First-principles data

We ran DFT-PBE on Mg2Ni (Fm-3m) and found that its calculated band gap is 0.0 eV.
We ran DFT-PBE on IrPtNi2Si4 (No. 6) ((100) plane strained biaxially by +2.4%) and found that its density of states within about 0.2 eV of the Fermi energy is 0.337 states/eV per atom.
When Sb4S3Se3 (No. 11) ((001) plane strained biaxially by +1%) is calculated with rSCAN, the hole eff. mass (directional harmonic avg.) is 0.905 m_0.
We ran DFT-PBEsol on HfZr3S8 (No. 47) and found that its density of states within about 0.4 eV of the Fermi energy is 0.251 states/eV per atom.
When TiSi3O8 (No. 166) (-2.25% (11-20) biaxial strain, out-of-plane dimension fixed) is calculated with MACE-MPA-0 (machine-learned potential), the E_strained − E_unstrained is -17.87 meV/atom and the mean in-plane stress σ∥ (positive = tensile) is 1.138 GPa.
When GeSi5 (Pmma) (-0.8% uniaxial strain along [010]) is calculated with DFT-PBE (remark: doubtful), the average electron effective mass is 0.27 m_0.
We ran DFT-PBEsol on BST50 (BaSrTi2O6) (No. 25) (at 3 GPa) (remark: doubtful) and found that its hole eff. mass (directional harmonic avg.) is 1.159 m_0.
We ran PBE+D3(BJ) on Ta2NbTe6 (No. 8) ((100) plane strained biaxially by +0.75%) and found that its a is 14.41 Å, its lattice parameter b is 3.626 Å, its c lattice constant is 9.276 Å, its crystallographic density Dx is 8.907 g/cm^3, its mean NN distance is 2.741 Å and its d_min(Nb–first shell) is 2.671 Å.
Measurements on Fe (Fm-3m) find a volume of 11.58 Å³/atom (diffraction). When iron (Fe) (No. 225) is calculated with rev-vdW-DF2 (remark: doubtful), the cell volume per atom is 10 Å^3/atom.
When BaCaAl7Ga (P2) is calculated with SevenNet-l3i5 (machine-learned potential), the cell volume per atom is 23 Å^3/atom.
We ran PBE+D3(BJ) on VSnS4 (P3m1) (-2.25% biaxial strain in the (0001) plane, other dimensions held) and found that its largest on-site spin moment is 1.073 μ_B, its E_strained − E_unstrained is 11.92 meV/atom and its mean in-plane stress σ∥ (positive = tensile) is -4.346 GPa.
When Ge3Sn (No. 164) is calculated with GFN1-xTB (tight binding), the min. optical phonon freq. at Γ (imag. as negative) is 28.49 1/cm.
When Ga2CO (P3m1) is calculated with SevenNet-l3i5 (machine-learned potential) (remark: without LO-TO splitting), the highest optical phonon frequency at Γ is 642 1/cm.
When Pb2SnTiO6 (No. 25) (shear strain of +2.25% between the [100] and [010] directions) is calculated with DFT-r2SCAN, the calculated band gap is 2.3 eV.
When titanium orthosilicate (TiSiO4) (No. 65) ((001) plane strained biaxially by +1%) is calculated with DFT-HSE06, the calculated band gap is 2.6 eV.
We ran DFT (LDA) on Ga2AlN3 (No. 71) (-3% uniaxial strain parallel to [100]) and found that its E_strained − E_unstrained is 12.51 meV/atom and its stress along the uniaxial loading direction (positive for tension) is -15.49 GPa.
We ran DFT-PBE on Ta (Im-3m) (at 6 GPa) and found that its density of states within about 0.2 eV of the Fermi energy is 1.307 states/eV per atom and its average electron speed at the Fermi level is 6.087 10⁵ m/s.
We ran MACE-MPA-0+D3(BJ) (machine-learned potential) on PAsO4 (No. 62) ((001) plane strained biaxially by -2.4%) and found that its E_strained − E_unstrained is 4.274 meV/atom and its mean in-plane stress σ∥ (positive = tensile) is -2.447 GPa.
When a nanosheet of tin monoselenide (SnSe) (+4.8% equibiaxial in-plane strain) is calculated with DFT-PBE, the calculated smallest valence-to-conduction band gap at the same k-point is 1.308 eV.
We ran PBE0@PBE on Li2CaSiO4 (P3121) (on the lattice of Li2SrSiO4) and found that its calculated band gap is 7.2 eV.
We ran PET-OMAD-S (machine-learned potential) on CSi7 (No. 25) (remark: without LO-TO splitting) and found that its highest optical phonon frequency at Γ is 692 1/cm.
When unstrained SiC (cubic, F-43m) is measured, the smallest direct gap is 6.0 eV (300 K). When 14H-silicon carbide (No. 156) (+1.6% uniaxial strain parallel to [1-100]) is calculated with r2SCAN+D3(BJ), the calculated smallest valence-to-conduction band gap at the same k-point is 3.279 eV.
When TiVCN (No. 123) is calculated with DFT-r2SCAN, the crystallographic density Dx is 5.593 g/cm^3, the mean NN distance is 2.089 Å, the a is 2.955 Å, the c lattice constant is 4.245 Å and the mean V-site bond distance (CN = 6) is 2.100 Å.
When NiTiF6 (No. 225) is calculated with PBE+U, the cell volume per atom is 15 Å^3/atom.